Calculated properties

MoPdNi2Ge2 in P4mm | AM05 (remark: doubtful: it includes the strain energy of another functional's geometry) | enthalpy of formation -0.30 eV atom⁻¹
M'-yttrium tantalate in P2/c | HSE06+BSE | lowest direct exciton binding energy 1.134 eV | energy of the first bright exciton 5.437 eV | n(589 nm) with excitonic effects 2.189
AgGaSeS in Pmm2, 3 + 3 superlattice | SevenNet-0+D3(BJ) (machine-learned potential) | V/N 22.8 Å³ per atom
CrMnAs2 in Pmn21 | HSE06 hybrid DFT (remark: doubtful: it relaxed to a cell whose proportions differ from the given one's by over 8%) | density of states N(E) averaged over approximately EF ± 0.4 eV 0.234 states/eV per atom | spin polarization near the Fermi level 82.10 % | highest spin magnetic moment among all atomic sites 4.157 μ_B
half-Heusler TmPdSb | DFT-LDA | density of states N(E) averaged over approximately EF ± 0.4 eV 3.345 states/eV per atom | spin polarization near the Fermi level -85.13 % | highest spin magnetic moment among all atomic sites 1.449 μ_B
AlYAg2 in Fm-3m | r2SCAN meta-GGA | enthalpy of formation -0.35 eV atom⁻¹
LiBaCaCuO4 in Pmm2, 2 + 2 superlattice | HSE06 hybrid DFT | average distance between Ba and its 8 nearest neighbours 2.683 Å
LaYIr2Zn in Pmmm, 1 + 1 superlattice | TASK | density of states N(E) averaged over approximately EF ± 0.4 eV 0.498 states/eV per atom
LaCuAu2 in Cmcm | r2SCAN meta-GGA | V/N 21.6 Å³ per atom
K2AlInSb2 in Cm, 1 + 1 superlattice | HSE06 hybrid DFT | V/N 34.8 Å³ per atom
Ta2WFe in P4/mmm | DFT-LDA | enthalpy of formation -0.13 eV atom⁻¹
ZrSnPt2S2Se6 in Pm, 2 + 2 superlattice | rev-vdW-DF2 | CBM effective mass 0.58 m_0
Cr3Sn in Pm-3n | HSE06 hybrid DFT | calculated bandgap 0.00 eV
Nb3Ru in Cmcm | optB88-vdW | density of states N(E) averaged over approximately EF ± 0.4 eV 0.656 states/eV per atom
Ca2PN3 in Cmc21 | r2SCAN meta-GGA | enthalpy of formation -1.27 eV atom⁻¹
In3P2As in I-4m2 | r2SCAN0 | calculated bandgap 1.77 eV
Ga4Se4TeS in Pmm2, 2 + 2 superlattice | r2SCAN meta-GGA | harmonic average of the effective mass of holes over crystal directions 0.555 m_0 | median optical excitation energy 5.590 eV
K4Sn2Ge2As2SbP in Pm, 2 + 2 superlattice | SevenNet-l3i5 (machine-learned potential) | V/N 31.4 Å³ per atom
PtPdNiGa in Pmmm | PET-OMat-S (machine-learned potential) | V/N 14.0 Å³ per atom
L10 CoNi, 1 + 1 superlattice | r2SCAN meta-GGA | density of states N(E) averaged over approximately EF ± 0.4 eV 0.799 states/eV per atom | spin polarization near the Fermi level -68.52 % | highest spin magnetic moment among all atomic sites 1.964 μ_B [measured: CoNi (alloy, Fm-3m): ordered moment 1.8 μB (for Co, neutron diffuse scattering)]
MnPdAl2 in P4/mmm | PBEsol+DMFT | highest long-lived on-site d-electron moment in the paramagnetic (PM) phase 2.146 μ_B | largest instantaneous d-shell magnetic moment 2.679 μ_B
CaTiSb2 in R-3m | r2SCAN meta-GGA | enthalpy of formation -0.80 eV atom⁻¹
Hf4GaSn in Pbcm, 2 + 2 superlattice | r2SCAN meta-GGA | calculated bandgap 0.00 eV
zinc thiogallate in P-42m | DFT (PBEsol) | V/N 20.2 Å³ per atom